compound & space group & system & method & result & experiment \\
\hline
Ni3Sn & P63/mmc & - & OFR2 & density of states within about 0.2 eV of the Fermi energy 0.607 states/eV per atom & - \\
Cs3Rb3Bi2 & P3m1 & - & LDA & density of states within about 0.2 eV of the Fermi energy 0.717 states/eV per atom & - \\
Ag$_8$Si & I4/mmm, tetragonal & - & r²SCAN & density of states within about 0.2 eV of the Fermi energy 0.246 states/eV per atom & - \\
Ta$_2$Mn$_3$Al & Cmmm, orthorhombic & (001)-plane biaxial strain: -2.4% & r²SCAN & density of states within about 0.2 eV of the Fermi energy 0.469 states/eV per atom; spin polarisation in the vicinity of the Fermi level -79.85 %; maximum atom-resolved spin moment 0.999 μB & - \\
La$_2$Ag$_3$Pd & Pmm2, orthorhombic & - & GGA-PBEsol & density of states within about 0.2 eV of the Fermi energy 0.745 states/eV per atom & - \\
Ti3Pd5 & P4/mmm & at 20 GPa & HSE & density of states within about 0.2 eV of the Fermi energy 0.436 states/eV per atom & - \\
Ru$_9$Co & P$\bar{6}$m2, hexagonal & - & BEEF-vdW & density of states within about 0.2 eV of the Fermi energy 0.941 states/eV per atom; spin polarisation in the vicinity of the Fermi level -5.30 %; maximum atom-resolved spin moment 1.404 μB & - \\
CdSnSeTe & Amm2 & - & SCAN & density of states within about 0.2 eV of the Fermi energy 0.318 states/eV per atom; Fermi-surface average of v$_F$ 6.908 10⁵ m/s & - \\
Ga$_3$N$_2$As & I$\bar{4}$m2, tetragonal & - & LDA & density of states within about 0.2 eV of the Fermi energy 0.093 states/eV per atom; isotropic shear modulus μ (Hill approximation) 61.44 GPa; aggregate Young's modulus Y (VRH) 159.6 GPa; elastic tensor component C$_{11}$ 219.3 GPa; elastic tensor component C$_{12}$ 82.89 GPa; elastic tensor component C$_{13}$ 104.3 GPa & - \\
USiS & P4/nmm, tetragonal & (001)-plane biaxial strain: +0.8% & LDA & density of states within about 0.2 eV of the Fermi energy 1.682 states/eV per atom; spin polarisation in the vicinity of the Fermi level 52.70 %; maximum atom-resolved spin moment 1.243 μB; strain energy E$_s$ 2.679 meV/atom; average of the two in-plane principal stresses (tension taken as positive) 2.826 GPa & - \\
Ca$_2$PdCuP$_2$ & P$\bar{6}$m2, hexagonal & (0001)-plane biaxial strain: +2% & SCAN & density of states within about 0.2 eV of the Fermi energy 0.270 states/eV per atom; strain energy E$_s$ 10.79 meV/atom; average of the two in-plane principal stresses (tension taken as positive) 4.665 GPa & - \\
Y$_2$RePt$_3$Si$_4$ & P$\bar{4}$m2, tetragonal & - & v2-sregTM & density of states within about 0.2 eV of the Fermi energy 0.362 states/eV per atom & - \\
Ir$_5$CuAl$_4$ & P4/mmm, tetragonal & (001)-plane biaxial strain: -1.5% & r²SCAN & density of states within about 0.2 eV of the Fermi energy 0.241 states/eV per atom; strain energy E$_s$ 8.471 meV/atom; average of the two in-plane principal stresses (tension taken as positive) -6.810 GPa & - \\
Ta$_4$Mo$_2$C$_3$ & P3m1, trigonal & - & SCAN & density of states within about 0.2 eV of the Fermi energy 0.341 states/eV per atom & - \\
FeNi5 & P4/mmm & +3% biaxial strain in the (001) plane, other dimensions held & EV93 & density of states within about 0.2 eV of the Fermi energy 1.235 states/eV per atom; spin polarisation in the vicinity of the Fermi level -73.32 %; maximum atom-resolved spin moment 2.755 μB & - \\
Ca$_2$NiAu$_3$Ga$_4$ & P$\bar{4}$m2, tetragonal & - & rVV10 & density of states within about 0.2 eV of the Fermi energy 0.466 states/eV per atom & - \\
NbPt3 & I4/mmm & - & GGA-PBEsol & density of states within about 0.2 eV of the Fermi energy 0.515 states/eV per atom; Fermi-surface average of v$_F$ 4.681 10⁵ m/s & - \\
Sc$_4$PtNi$_2$Al & R$\bar{3}$m, rhombohedral & (0001)-plane biaxial strain: -0.5% & GGA-PBEsol & density of states within about 0.2 eV of the Fermi energy 0.697 states/eV per atom; strain energy E$_s$ 0.511 meV/atom; average of the two in-plane principal stresses (tension taken as positive) -0.979 GPa & - \\
TiNiSi$_3$ & Cmmm, orthorhombic & - & r²SCAN & density of states within about 0.2 eV of the Fermi energy 0.262 states/eV per atom & - \\
TaMo$_6$Cr & Cmmm, orthorhombic & - & WC & density of states within about 0.2 eV of the Fermi energy 0.616 states/eV per atom & - \\
HfVCoSi$_2$ & I$\bar{4}$m2, tetragonal & with the lattice vectors of HfZrCoSi$_2$ & r²SCAN & density of states within about 0.2 eV of the Fermi energy 0.765 states/eV per atom; spin polarisation in the vicinity of the Fermi level -0.81 %; maximum atom-resolved spin moment 2.563 μB & - \\
Ta4RuFe3 & P4/mmm & - & GGA-PBEsol & density of states within about 0.2 eV of the Fermi energy 0.760 states/eV per atom; spin polarisation in the vicinity of the Fermi level 54.57 %; isotropic shear modulus μ (Hill approximation) 74.05 GPa; aggregate Young's modulus Y (VRH) 201.9 GPa; elastic tensor component C$_{11}$ 342.2 GPa; elastic tensor component C$_{12}$ 189.4 GPa & - \\
LaCu$_2$Ga & R$\bar{3}$m, rhombohedral & - & GGA-PBEsol & density of states within about 0.2 eV of the Fermi energy 0.699 states/eV per atom; Fermi-surface average of v$_F$ 4.057 10⁵ m/s; total-energy difference E − E_P63/mmc -5.06 meV/atom & - \\
In$_3$GaAs$_4$ & I4/mmm, tetragonal & (001)-plane biaxial strain: -0.8% & GGA-PBEsol & density of states within about 0.2 eV of the Fermi energy 0.540 states/eV per atom; strain energy E$_s$ 1.600 meV/atom; average of the two in-plane principal stresses (tension taken as positive) -1.462 GPa & - \\
hexagonal Mn$_3$Ge & P6$_3$/mmc, hexagonal & - & MS-PBEl & density of states within about 0.2 eV of the Fermi energy 0.636 states/eV per atom; spin polarisation in the vicinity of the Fermi level -13.33 %; maximum atom-resolved spin moment 3.276 μB & ordered moment = 2.2 μB (hexagonal, breathing kagome, for Mn, 10 K, polarized neutron diffraction) \\
Ge$_3$S$_2$Te$_4$ & P3m1, trigonal & at p = 4 GPa & GGA-PBEsol & density of states within about 0.2 eV of the Fermi energy 0.580 states/eV per atom & - \\
Cs$_2$CrBr$_6$ & Fm$\bar{3}$m, cubic & [110] axis strained uniaxially by +2% & optB88-vdW & density of states within about 0.2 eV of the Fermi energy 1.226 states/eV per atom; spin polarisation in the vicinity of the Fermi level 60.72 %; maximum atom-resolved spin moment 2.508 μB; strain energy E$_s$ 0.847 meV/atom; longitudinal stress in uniaxial tension (+) or compression (−) 0.413 GPa & - \\
Pd$_5$NiGe$_4$ & Pm, monoclinic & [100] axis strained uniaxially by +1.5% & r²SCAN & density of states within about 0.2 eV of the Fermi energy 0.200 states/eV per atom; strain energy E$_s$ 0.760 meV/atom; longitudinal stress in uniaxial tension (+) or compression (−) 0.899 GPa & - \\
VRhCoIr & Pmmm, orthorhombic & - & PBEsol+SOC & density of states within about 0.2 eV of the Fermi energy 0.630 states/eV per atom & - \\
Ga2Se2Te & R3m & - & r²SCAN & density of states within about 0.2 eV of the Fermi energy 0.252 states/eV per atom & - \\
Zr$_3$TiAs$_4$ & P3m1, trigonal & at p = 2.5 GPa & OFR2 & density of states within about 0.2 eV of the Fermi energy 0.362 states/eV per atom & - \\
Ga$_3$BP$_2$Sb$_2$ & Cm, monoclinic & +3% [100]/[010] shear strain & WC & density of states within about 0.2 eV of the Fermi energy 0.050 states/eV per atom & - \\